DFT results

PBE+SOC run on SnS2, sheet finished: effective mass of electrons = 0.36 m_e
GFN1-xTB (tight binding) run on Si₈CGe₇ (C2), -0.75% equibiaxial strain in (001) finished: V/N = 20.9 Å^3/atom
DFT (PBEsol) run on K₄ZnP₂ (R3̄m), under biaxial strain of +4.5% in the (0001) plane, other dimensions fixed finished: lowest zone-centre optic mode frequency (negative when imaginary) = 47.10 cm^-1
DFT-LDA run on CdBeSeTe (Pmm2) finished: density ρ = 5.639 g/cm3, mean nearest-neighbor separation = 2.404 Å, unit cell dimension a = 3.990 Å, unit-cell edge length b = 4.074 Å, c-axis lattice parameter = 5.942 Å, avg. NN distance at the Be site (4 neighbors) = 2.360 Å
PW91 run on Ni₆CdAlC₂ (P4/mmm) finished: density of states N(E) averaged over approximately EF ± 0.2 eV = 0.552 states/eV per atom
rigid-ion Morse (force field) run on GeSi3O8 (C2), +2.4% biaxial strain in the (001) plane finished: V/N = 15.6 Å^3/atom
MACE-MPA-0 (machine-learned potential) run on InGa3O6 (Cm), +1.5% biaxial strain in the (010) plane finished: strain energy per atom = 4.300 meV per atom, direction-averaged in-plane stress σip (positive for tension) = 3.810 GPa
DFT (PBEsol) run on InGa₂AlO₆ (R3) finished: calculated Eg (direct) = 2.416 eV
DFT (PBE) run on CsCl-type ruthenium monosilicide finished: unit cell dimension a = 2.939 Å, density ρ = 8.444 g/cm3, mean nearest-neighbor separation = 2.546 Å, minimum first-shell coordination distance d_min of Si = 2.546 Å, maximum distance from Si to its first-shell neighbors = 2.546 Å; vs experimental value: a = 2.909 Å (CsCl type), density 8.5 g/cm³ (β, B2)
DFT-LDA run on MoTe₄Br (P1̄) (remark: doubtful) finished: effective mass of electrons = 0.47 m_e
DFT (PBEsol) run on Cu₂AlSn (P6̄m2), lattice fixed to that of Au₂AlSn finished: mean nearest-neighbor separation = 2.655 Å, avg. NN distance at the Cu site (8 neighbors) = 2.766 Å
PBE0 run on Zn₅S₃SeTe (C222₁) (remark: doubtful: it includes the strain energy of another functional's geometry) finished: ΔE vs. Imm2 order = -1.932 meV per atom
PW91 run on zirconium titanate (ZrTiO₄) (I4̄m2) finished: calculated electronic band gap = 2.22 eV; vs experimental value: ZrTiO4 (alloy, Pbcn): band gap 3.65 eV (diffuse reflectance at room temperature)
DFT (PBEsol) run on K₃ClI₂ (P3̄m1), -1.2% equibiaxial strain in (112̄0) finished: static relative permittivity = 5.5
DFT (PBE) run on Ge₃Si₃N₈ (P6̄), under biaxial strain of +1.5% in the (0001) plane, other dimensions fixed finished: lowest zone-centre optic mode frequency (negative when imaginary) = 138.0 cm^-1, average ε∞ = 4.781, long-wavelength index of refraction (isotropic average) = 2.187, birefringence n∥ − n⊥ relative to the optic axis = 0.003
RPBE run on SnAl₂HfO₆ (P4/mmm) (remark: doubtful) finished: mh* (harmonic average over directions) = 0.378 m_e
LAK run on body-centered cubic wolfram finished: density of states N(E) averaged over approximately EF ± 0.2 eV = 0.349 states/eV per atom, average electron speed at the Fermi level = 8.522 10⁵ m/s, arithmetic mean of the Voigt and Reuss shear moduli = 150.9 GPa, Young's modulus (Voigt–Reuss–Hill average) = 388.7 GPa, second-order elastic constant C11 = 533.9 GPa, second-order elastic constant C12 = 192.0 GPa; vs experimental value: shear modulus 151.4 GPa (single crystal, 298 K, same in all directions), Young's modulus 390 GPa, C11 522.4 GPa (single crystal, 300 K), C12 204.5 GPa (single crystal, 298 K)
PBE0@PBE run on MgCdZn2O4 (P3m1), -3% uniaxial strain along [1-100] finished: calculated Eg (direct) = 2.629 eV
DFT (PBE) run on Li₂SbNbO₆ (R3) finished: enthalpy of formation = -2.09 eV per atom
CHGNet 0.3.0 (machine-learned potential) run on zinc-blende boron monophosphide (F4̄3m), under uniaxial strain of -1% in the [110] direction finished: V/N = 11.7 Å^3/atom; vs experimental value: unstrained BP (F-43m): volume 11.68 Å³/atom (diffraction)
HSE06 hybrid DFT run on dibismuth triselenide (Bi₂Se₃), 2D sheet, biaxial strain ε∥ = +1% finished: calculated electronic band gap = 1.34 eV
DFT (PBEsol) run on CdPb₃O₄, 2D sheet finished: mean nearest-neighbor separation = 2.232 Å, distance between the outermost atomic planes = 2.401 Å, unit cell dimension a = 4.294 Å, unit-cell edge length b = 7.730 Å, avg. NN distance at the Pb site (4 neighbors) = 2.334 Å
optB88-vdW run on HfSnS₄ (P3̄m1) finished: V/N = 22.9 Å^3/atom
MACE-MPA-0 (machine-learned potential) run on SnGeSi₃ (R3m) finished: enthalpy of formation = 0.10 eV per atom